According to r2SCAN meta-GGA, V in dilute solid solution in Fe2CoSn [F-43m] has a heat of solution of V of -0.87 eV, a heat of solution of V at saturation of -0.47 eV and a change of volume by one atom of V of -6.0 Å³. At the RPA, on RPBE's structures level, a LiAg3(112) slab [I4/mmm] (remark: relaxed again to a volume 8% larger than its try's) shows an adsorption energy of CO in the RPA of -0.20 eV. At the r2SCAN meta-GGA level, a Fe4RhGa2(01-12) slab [R-3m] shows a surface energy of 1.97 J/m². In experiments on Fe2SiO4 (Pnma), the density is 4.3928 g/cm³ (fayalite (olivine type), 298 K, X-ray density, X-ray diffraction). According to r2SCAN+U, fayalite (iron(II) orthosilicate) has a density of 4.37 g/cm³ and an energy above competing phases of -21 meV/atom. According to r2SCAN meta-GGA, HfFeGe [P-62m] has a mean energy of a set of vacancies of 1.89 eV. At the r2SCAN meta-GGA level, Y4ScPd2Cd [I4/mcm] shows a net moment of 0.12 μB per atom. According to HSE06 hybrid DFT, fergusonite lutetium orthoniobate [C2/c] has a calculated least direct gap of 5.31 eV. As measured, Fe23B6 (Fm-3m) has a density of 7.38 g/cm³ (cubic). According to r2SCAN meta-GGA, fcc Fe23B6 has a density of 7.44 g/cm³, an energy above competing phases of 33 meV/atom, a cohesive energy of 5.10 eV/atom and a states at Fermi level of 0.51 per eV per atom. According to r2SCAN+rVV10, V_{Ag}[0] in Ag4SnTe5 [I4/m] (Ag-rich chemical potentials) has a defect formation energy of 0.60 eV. At the r2SCAN meta-GGA level, NbCuSi2 [P4/nmm] shows an energy of formation of -0.45 eV per atom. At the r2SCAN meta-GGA level, H_{i} in SrNi5As3 [Cmcm] (remark: in a cell of 36 atoms) shows a binding energy of one added H atom of -0.17 eV and a volume that one added H atom takes up of 3.6 Å³. According to r2SCAN meta-GGA, the (0001) surface of LaGd2Ni9 [R-3m] has a work function of 3.07 eV. In the lab, PbCl2 (Pnma) shows a bulk modulus of 34 GPa (powder, high-pressure XRD equation of state). At the r2SCAN+rVV10 level, plumbous chloride [Fm-3m] shows a bulk modulus of 45 GPa. At the r2SCAN meta-GGA level, NbW8 [I4/mmm] shows an energy of formation of -0.03 eV per atom. According to r2SCAN meta-GGA, U2Pt2In [P42/mnm] (NM calculation) has a volume of 21.1 Å³ per atom. At the r2SCAN+U level, a neutral O vacancy in PbNi2V2O8 [I41cd] shows a change of the net moment by a vacancy of 0.00 μB. According to r2SCAN meta-GGA, Y5Co2Te2 [Cmcm] has an energy of the cheapest swap of two unlike atoms of 2.37 eV. According to r2SCAN meta-GGA, the (0001) surface of Y3IrO6 [R-3] (remark: may be polar) has a surface energy of 1.33 J/m². In experiments on BaF2 (Fm-3m), the volume is 19.86 Å³/atom (diffraction). According to r2SCAN+rVV10, cotunnite-type barium difluoride has a volume of 17.5 Å³ per atom. According to r2SCAN meta-GGA, a Sr3Ga2O6(001) slab [I4/mmm] (remark: on (001), with the saddle 0.64 eV below the gas) has a barrier to splitting gaseous H2O in the try's functional of 0.00 eV. According to the study of a defect in HSE06 (with r2SCAN's lattice and size correction), Ti_{Hf} in hafnium(IV) oxide [Pca21] has a defect's donor level by HSE06, below the conduction-band bottom of 5.19 eV, a defect's acceptor level by HSE06, above the valence-band top of 3.58 eV and a defect's deepest level by HSE06, from the nearer band edge of 2.51 eV. According to r2SCAN meta-GGA, Fe4CoGa2 [R-3m] has a shear modulus of 65 GPa and a Young's modulus of 170 GPa. At the RPBE level, a FeC3O3S(001) slab [P-1] shows an adsorption energy of H by RPBE of 0.58 eV. According to r2SCAN+rVV10, In3PS3 [Pmn21] has a calculated least direct gap of 1.16 eV. At the r2SCAN meta-GGA level, a ScHf2Sb(110) slab [I-4] shows an adsorption energy of whole H2O in r2SCAN of -1.02 eV. At the r2SCAN meta-GGA level, NiRhSn4 [I422] shows an energy of formation of -0.20 eV per atom. According to r2SCAN+U, the (311) surface of MnAl2O4 spinel [Fd-3m] (on: cation) (remark: with the H2O split) has an adsorption energy of H2O on a metal or metalloid ion of -2.99 eV and an adsorption energy of H2O on a metal or metalloid ion less that of NH3 of -0.85 eV. At the r2SCAN+rVV10 level, Y4C2I5 [C2/m] shows a density of 5.39 g/cm³, an energy above competing phases of 22 meV/atom, a cohesive energy of 4.90 eV/atom and a states at Fermi level of 0.16 per eV per atom. According to r2SCAN meta-GGA, MgPd4Au4 [I4/mmm] has an energy of formation of -0.30 eV per atom. According to r2SCAN meta-GGA, Pr3ErO6 [Ia-3] (remark: 4f moments left out) has a net moment of 0.00 μB per atom. At the r2SCAN meta-GGA level, the (100) surface of Fe2CrAl [Fm-3m] shows a surface energy of 2.46 J/m². According to r2SCAN meta-GGA, a Ruddlesden-Popper dibarium stannate(001) slab has a semilocal electron affinity of 0.58 eV and a semilocal ionisation energy of 3.98 eV.